[PBEsol+U] delafossite LaCuO2 (space group R-3m): volume per atom = 17.6 A^3/atom; vs observed: volume 18.10 Å³/atom (diffraction)
[DFT (PBEsol)] C1 Mo2 (space group P-3m1), -1.5% equibiaxial strain in (10-10): volume per atom = 12.0 A^3/atom
[DFT (LDA)] SnGe8Pb3 (space group Pmm2), at 1.5 GPa: volume per atom = 26.9 A^3/atom
[DFT (r2SCAN)] ordered MgS0.25Te0.75 (space group R3m): volume per atom = 30.8 A^3/atom
[DFT (PBEsol)] Ga1 P1 S1 Se3 (space group P1): volume per atom = 24.6 A^3/atom
[HISS] Ca1 Cu2 Ga2 Sc1 (space group P-3m1): volume per atom = 18.9 A^3/atom
[SevenNet-0 (machine-learned potential)] Cd1 O2 Se2 Zn3 (space group C2): volume per atom = 18.5 A^3/atom
[PET-OMAD-S (machine-learned potential)] Al4 N3 P1 (space group Cm): volume per atom = 12.6 A^3/atom
[hybrid DFT (HSE06)] Ru1 Sc5 (space group C2/m): volume per atom = 22.4 A^3/atom
[r2SCAN+D3(BJ)] Bi4 Cl1 I3 Te4 (space group Cm): volume per atom = 37.6 A^3/atom
[DFT (r2SCAN)] BaYCuSe3 (space group Cmcm), -2% biaxial strain in the (001) plane: volume per atom = 25.2 A^3/atom
[DFT (PBEsol)] YAuS2 (space group P2/m): volume per atom = 22.4 A^3/atom
[SevenNet-l3i5 (machine-learned potential)] Ba2CuZn (space group R3m): volume per atom = 39.3 A^3/atom
[rVV10] ordered TlI0.5Cl0.5 (space group Amm2): volume per atom = 35.8 A^3/atom
[DFT (PBEsol)] Ir1 Ru1 W2 (space group I4/mmm): volume per atom = 14.6 A^3/atom
[DFT (LDA)] ordered Ba0.5Sr0.5 (space group P-6m2): volume per atom = 51.2 A^3/atom
[PET-OMat-S+D3(BJ) (machine-learned potential)] Al1 B4 N5 (space group Imm2), +1% equibiaxial strain in (001): volume per atom = 6.8 A^3/atom
[DFT (PBEsol)] Cu3 Ni1 (space group P6_3/mmc): volume per atom = 11.0 A^3/atom
[DFT (r2SCAN)] Nb1 P1 (space group I4_1md): volume per atom = 15.9 A^3/atom
[DFT (r2SCAN)] Ca2 Hf1 P3 Sb1 Zr1 (space group Pm): volume per atom = 22.8 A^3/atom
[hybrid DFT (HSE06)] Ag1 Al1 Hg2 Se4 (space group I-42m): volume per atom = 27.1 A^3/atom
[B3PW91] Cu2 Hf1 Se4 Zn1 (space group I-42m): volume per atom = 23.5 A^3/atom
[HSEsol+SOC] Ge2 La1 Ni2 Zr1 (space group P-3m1): volume per atom = 17.8 A^3/atom
[r2SCAN+SOC] As2 B2 Ga2 P1 Sb1 (space group P2): volume per atom = 18.6 A^3/atom
[PET-OMAD-S (machine-learned potential)] La1 O4 V1 (space group I4_1/a), relaxed from C2/c: volume per atom = 13.6 A^3/atom; vs observed: La1 O4 V1 (P21/c): volume 13.90 Å³/atom (293 K, diffraction)
[HISS+SOC] Al2 In1 P1 Sb2 (space group Cm): volume per atom = 27.6 A^3/atom
[hybrid DFT (HSE06)] La3GeS2 (space group P-3m1): volume per atom = 27.3 A^3/atom
[mBEEF] MgNb2Ni3 (space group P4/mmm): volume per atom = 13.7 A^3/atom
[AM05] Ba4Bi2O (space group I4/mmm): volume per atom = 36.6 A^3/atom
[DFT (PBEsol)] wurtzite CdS (space group P63mc), -1% uniaxial strain along [0001]: volume per atom = 24.6 A^3/atom; vs observed: unstrained CdS (P63mc): volume 25.12 Å³/atom (diffraction)
[DFT (PBEsol)] In2 Ni1 (space group Fm-3m): volume per atom = 19.2 A^3/atom
[DFT (PBEsol)] As1 La1 N1 Ni2 (space group Cmcm): volume per atom = 14.2 A^3/atom